DFT results

When a Ti substitutional on Sb ($\mathrm{Ti_{Sb}}$) (6-fold site) in a sheet of Bi$_{2}$Sb$_{2}$S$_{3}$Te$_{3}$ (substituted fraction x = 1/4) is calculated with HSE03, the calculated occupied-unoccupied gap is 1.034 eV and the maximum local spin moment is 0.848 Bohr magnetons.
We ran DFT-PBEsol on BiCuS$_{2}$ (space group Pnma, no. 62) and found that its lattice constant a is 6.165 angstrom, its lattice parameter b is 3.879 angstrom, its lattice parameter c is 14.18 angstrom, its D$_{calc}$ is 6.595 g/cc, its average distance from each atom to its closest neighbor is 2.350 angstrom and its minimum atomic pair distance r$_{min}$ is 2.257 angstrom. When it is measured, a = 6.141, b = 3.919, c = 14.524 Å (powder X-ray diffraction with Si standard, on the paper's own axes) and the density is 6.38 g/cm³ (emplectite).